Calculated properties

r2SCAN meta-GGA predicts that UIrGe (Pnma) has a theoretical density of 14.63 g cm⁻³, an energy above the lowest-energy combination of other phases of -104 meV per atom, a cohesive energy per atom of 6.25 eV/atom and a D(E_F) of 0.49 per eV per atom. r2SCAN meta-GGA gives LiPt4Zn3 (P4/mmm) a formation enthalpy of -0.61 eV/atom. r2SCAN meta-GGA predicts that CaB6O10 (Pm) has an average volume per atom of 9.3 Å3/atom. r2SCANh predicts that Ba2CaWO6 (C2/m) has a calculated band-gap energy of 4.18 eV. As measured, Ba2CaWO6 (I4/m) has an optical gap of 3.6 eV (at room temperature, from the onset of optical absorption). HSEsol gives KCuWS4 (I-4) a formation enthalpy of -0.77 eV/atom. HSE06 hybrid DFT gives Ca3Cu2Be2P4 (P-3m1) an average volume per atom of 17.6 Å3/atom. r2SCAN+U gives triclinic perovskite BiNiO3 a theoretical density of 8.86 g cm⁻³ and an energy above the lowest-energy combination of other phases of 25 meV per atom. r2SCAN+U predicts that Ca2TaMoO6 (P2_1/m) has a magnetic moment of 0.00 μB per atom.